DFT results

With DFT (r2SCAN), we obtain for tetragonal tungsten trioxide [P4/nmm] (under +1.5% shear between [001] and [100]) an E(ε) − E(0) of 0.645 meV per atom and a shear stress σs of 0.933 GPa. With DFT (PBEsol), we obtain for cubic cesium lead chloride ((001) in-plane biaxial strain of -2%) an E(ε) − E(0) of 7.066 meV per atom and an average of the two in-plane principal stresses (tension taken as positive) of -1.495 GPa. Calculations on rhombohedral LuNi2TaO6 [R3] with CAM-B3LYP (remark: without LO-TO splitting) yield a highest optical phonon frequency at Γ of 784 cm-1. With HSE06+D3, we obtain for CdI2-type hafnium diselenide (uniaxial [0001] strain of +3%, laterally clamped) a calculated E_gap of 1.15 eV. Experiment gives unstrained HfSe2 (1T octahedral layered, P-3m1) a band gap of 1.13 eV. With DFT (r2SCAN), we obtain for Mn3Pd7 [C2/m] (no spin) a density of electronic states g(E) within roughly 0.4 eV on either side of the Fermi level of 1.561 states/eV per atom. With PBEsol+D3(BJ), we obtain for sinoite (disilicon dinitride oxide) (under +3.6% shear between [100] and [010]) a calculated minimum vertical band gap of 5.001 eV. With DFT (PBEsol), we obtain for hexagonal ScCo2C [P6_222] (at 7.5 GPa) a calculated E_gap of 0.00 eV. Calculations on trigonal Sr3Al3Si2SbO14 [P321] with mBJ (remark: doubtful) yield an orientationally averaged effective hole mass (harmonic average) of 6.628 m_0.